First-principles data

CuSr<sub>2</sub>Si (R3m) was studied in r2SCAN+SOC, where its theoretical E<sub>gap</sub> equals 0.00 eV. The (111) surface of Ni<sub>6</sub>Y<sub>2</sub>B (Fm-3m) (8.9 Å thin film) was studied in r2SCAN, where its work function Φ equals 3.64 eV. A neutral Se antisite on the Te site (Se<sub>Te</sub>) in Zr<sub>3</sub>SSe<sub>4</sub>Te (P3m1) (36-atom supercell) was studied in HSE06+D3(BJ) (remark: doubtful: the average over energy may be far from the value at the Fermi level itself, and can even change the other way), where its density of states N(E) averaged over approximately E<sub>F</sub> ± 0.4 eV equals 0.068 states/eV per atom. Au<sub>2</sub>In<sub>3</sub>Sb<sub>3</sub>P<sub>2</sub> (C2/m) was studied in PBEsol, where its density of states N(E) averaged over approximately E<sub>F</sub> ± 0.4 eV equals 0.460 states/eV per atom. InRh<sub>2</sub>Hf<sub>2</sub> (P4/mbm) was studied in r2SCAN, where its E<sub>form</sub> equals -0.78 eV per atom. Nb substituting for Si (Nb<sub>Si</sub>) in Ba<sub>3</sub>SiO<sub>5</sub> (I4/mcm) (site fraction 1/4) was studied in HSE06, where its theoretical largest E<sub>g</sub> near the Fermi energy equals 3.107 eV, its theoretical energy separation between the highest filled and lowest empty states equals 0.554 eV, its total spin moment per cell equals 1 Bohr magnetons and its largest local magnetic moment (spin contribution) equals 0.345 Bohr magnetons. Within PBEsol, a neutral Cu interstitial in Rb2OsF6 (P-3m1) (27-atom cell) is found to have a density of states N(E) averaged over approximately E<sub>F</sub> ± 0.4 eV of 0.416 states/eV per atom, an electron spin polarization in an energy window around E<sub>F</sub> of -84.30 %, a total spin moment per cell of 5 Bohr magnetons and a largest local magnetic moment (spin contribution) of 1.141 Bohr magnetons. Within HISS, the (010) surface of ordered Hg<sub>0.5</sub>Zn<sub>0.5</sub>Se (Cm) (8.3 Å thin film) is found to have a theoretical minimum direct band gap of 2.195 eV. The (11-20) surface of Al<sub>4</sub>RhYGe<sub>2</sub> (R-3m) (10.2 Å thin film) was studied in r2SCAN, where its average nearest-neighbour interatomic distance equals 2.546 Å, its film thickness (nucleus to nucleus) equals 8.552 Å and its minimum nearest-neighbour distance equals 2.421 Å. In experiments on TaGe2 (P6222), the volume is 15.79 Å³/atom (diffraction). C40 TaGe<sub>2</sub> was studied in r2SCAN, where its volume equals 16.0 Å³ per atom. Within r2SCAN+D3(BJ), As substituting for Se (As<sub>Se</sub>) (site 2 of 3) in ordered HfS<sub>0.75</sub>Se<sub>0.75</sub>Te<sub>0.5</sub> (Cm) (site fraction 1/6) is found to have a density of states N(E) averaged over approximately E<sub>F</sub> ± 0.4 eV of 0.147 states/eV per atom. The (110) surface of Mn<sub>4</sub>WNb<sub>5</sub> (P4/mmm) (8.7 Å thin film) was studied in optB88-vdW (remark: doubtful: it includes the strain energy of another functional's geometry), where its surface energy per unit area equals 2.88 J m⁻². Within EAM (force field), Al<sub>3</sub>Zr<sub>5</sub> (Fmmm) (remark: doubtful: it relaxed to a cell whose proportions differ from the given one's by over 8%) is found to have a G<sub>VRH</sub> of 17.65 GPa, a Hill-averaged Young's modulus of 49.58 GPa, a maximum phonon frequency at Γ (simulation cell) of 229.4 cm⁻¹, a Voigt-Reuss-Hill Poisson ratio ν<sub>VRH</sub> of 0.405, an isotropic aggregate V<sub>P</sub> of 4.640 km/s and an isotropic aggregate V<sub>S</sub> of 1.855 km/s. Within N12, a neutral Ru vacancy (V<sub>Ru</sub>) in Al<sub>6</sub>CuRu (P2/m) (32-atom cell, μ<sub>i</sub> = μ<sub>i</sub>(pure element)) is found to have a ΔE<sub>f</sub> of 2.13 eV. Ag2SiS3 (Cc) was studied in HSE06, where its theoretical largest E<sub>g</sub> near the Fermi energy equals 2.499 eV and its theoretical energy separation between the highest filled and lowest empty states equals 2.499 eV. Within HSE06, the (10-10) surface of Zn<sub>2</sub>RuZr<sub>3</sub> (P-3m1) (4.0 Å thin film) (remark: doubtful) is found to have a work function Φ of 3.73 eV. Within MACE-MPA-0+D3(BJ) (machine-learned potential), a neutral Hf antisite on the Ti site (Hf<sub>Ti</sub>) in ordered Hf<sub>0.5</sub>Ti<sub>0.5</sub>SSe (C2/m) (36-atom cell, μ<sub>i</sub> = μ<sub>i</sub>(pure element)) is found to have a ΔE<sub>f</sub> of -0.71 eV. Within r2SCAN-L, the (0001) surface of Ni<sub>2</sub>SnSe<sub>3</sub> (P-3m1) (15.2 Å thin film) is found to have a density of states N(E) averaged over approximately E<sub>F</sub> ± 0.2 eV of 0.589 states/eV per atom. Within PBEsol, Al substituting for Pd (Al<sub>Pd</sub>) in Pd<sub>3</sub>V (Pm-3m) (site fraction 1/24) is found to have a lattice constant a of 3.841 Å, a mean dopant–neighbour distance over the 12 closest atoms of 2.713 Å and a relative variation of the volume per atom of 0.248 %. Within PBEsol, a neutral Ti interstitial in Ti4ZnInN2 (P-6m2) (32-atom cell, from the pure elements) is found to have a ΔE<sub>f</sub> of 0.82 eV. Within r2SCAN, a neutral Pt vacancy (V<sub>Pt</sub>) in PtFe<sub>4</sub>Hf (F-43m) (24-atom supercell) is found to have a mean outward relaxation of the nearest neighbours around the defect of -0.012 Å and a displacement d<sub>max</sub> of the most displaced host atom of 0.027 Å. A neutral Te antisite on the Bi site (Te<sub>Bi</sub>) (8-fold site) in BiTeO<sub>4</sub> (Cc) (24-atom cell, μ<sub>i</sub> = μ<sub>i</sub>(pure element)) was studied in SevenNet-0 (machine-learned potential), where its ΔE<sub>f</sub> equals 1.52 eV. The (010) surface of Ge3SiC (Cm) (3.7 Å film) was studied in optB88-vdW, where its CBM depth below vacuum equals 4.31 eV. Within rev-vdW-DF2, PtSnTe<sub>2</sub>S<sub>2</sub> (P-1) is found to have a mixing energy relative to SnPtTe<sub>4</sub> and SnPtS<sub>4</sub> in the C2/m structure of 40.70 meV/atom.